Simulation summary

## HP3-SiS<sub>2</sub>
HSE06+BSE results
589 nm refractive index with excitonic contributions included: 2.499

## orthorhombic ZnMg<sub>2</sub>O<sub>3</sub> (No. 71), +3.6% shear strain between [010] and [100]
HSE06+BSE results
589 nm refractive index with excitonic contributions included: 1.964

## Mg2SSe (I-42d), -3% biaxial strain in the (001) plane, other dimensions held
HSE06+BSE results
589 nm refractive index with excitonic contributions included: 2.316

## pyrochlore Ti<sub>2</sub>Lu<sub>2</sub>O<sub>7</sub> (No. 227), at 3 GPa
HSE06+BSE results
589 nm refractive index with excitonic contributions included: 2.427

## rhombohedral AlBN<sub>2</sub> (No. 160)
HSE06+BSE results
589 nm refractive index with excitonic contributions included: 2.267

## tetragonal Al<sub>6</sub>GaBN<sub>8</sub> (No. 115), +2% biaxial strain in the (001) plane
HSE06+BSE results
589 nm refractive index with excitonic contributions included: 2.259

## MgAl2O4 spinel (Fd-3m), +2.4% uniaxial strain along [111], other dimensions held
HSE06+BSE results
589 nm refractive index with excitonic contributions included: 1.786
lab value: unstrained MgAl2O4 (Fd-3m): refractive index = 1.718 (powder, at 589 nm, grain immersion)

## rhombohedral SnIn<sub>2</sub>SrO<sub>6</sub> (No. 146)
HSE06+BSE results
589 nm refractive index with excitonic contributions included: 2.127

## hexagonal SrTe (No. 194), -1.2% uniaxial strain along [11-20]
G0W0+BSE results
589 nm refractive index with excitonic contributions included: 2.558
lab value: unstrained SrTe (Fm-3m): refractive index = 2.408 (at 589 nm)

## SnSi4C5 (P3m1)
HSE06+BSE results
589 nm refractive index with excitonic contributions included: 2.745

## tetragonal AlN (No. 136), at 12 GPa
HSE06+BSE results
589 nm refractive index with excitonic contributions included: 2.118
lab value: AlN (P63mc) at ambient pressure: refractive index = 2.15 (at 413.3 nm)

## BaCa3S4 (Cmmm), +3% shear strain between [001] and [100]
HSE06+BSE results
589 nm refractive index with excitonic contributions included: 2.421

## monoclinic SiSn<sub>3</sub>O<sub>8</sub> (No. 12)
HSE06+BSE results
589 nm refractive index with excitonic contributions included: 2.006

## tetragonal NaHI<sub>2</sub> (No. 140)
HSE06+BSE results
589 nm refractive index with excitonic contributions included: 2.342

## CaMgSn2O6 (R3)
HSE06+BSE results
589 nm refractive index with excitonic contributions included: 2.039

## rhombohedral HfZnO<sub>3</sub> (No. 161)
HSE06+BSE results
589 nm refractive index with excitonic contributions included: 2.172

## A-type Y<sub>2</sub>O<sub>3</sub>
HSE06+BSE results
589 nm refractive index with excitonic contributions included: 2.171
lab value: Y2O3 (Ia-3): refractive index = 1.87 (at 5000 nm)

## trigonal CdSr<sub>2</sub>O<sub>3</sub> (No. 164)
HSE06+BSE results
589 nm refractive index with excitonic contributions included: 2.179

## cubic Zr<sub>2</sub>Lu<sub>2</sub>O<sub>7</sub> (No. 227), on the lattice of La2Zr2O7
HSE06+BSE results
589 nm refractive index with excitonic contributions included: 2.105

## rhombohedral ZrBi<sub>2</sub>CaO<sub>6</sub> (No. 146), at 6 GPa
HSE06+BSE results
589 nm refractive index with excitonic contributions included: 2.600

## cubic Y<sub>2</sub>BaO<sub>4</sub> (No. 227)
HSE06+BSE results
589 nm refractive index with excitonic contributions included: 2.030

## CsKNa2Se2 (P4mm), on the lattice of CsKNa2S2
HSE06+BSE results
589 nm refractive index with excitonic contributions included: 2.327

## tetragonal SnAlAgS<sub>4</sub> (No. 82)
HSE06+BSE results
589 nm refractive index with excitonic contributions included: 2.686

## β-Y<sub>2</sub>Si<sub>2</sub>O<sub>7</sub>, +2% biaxial strain in the (001) plane
HSE06+BSE results
589 nm refractive index with excitonic contributions included: 1.852
lab value: unstrained Y2Si2O7 (phase not stated): refractive index = 1.738 (at 589 nm, middle principal value)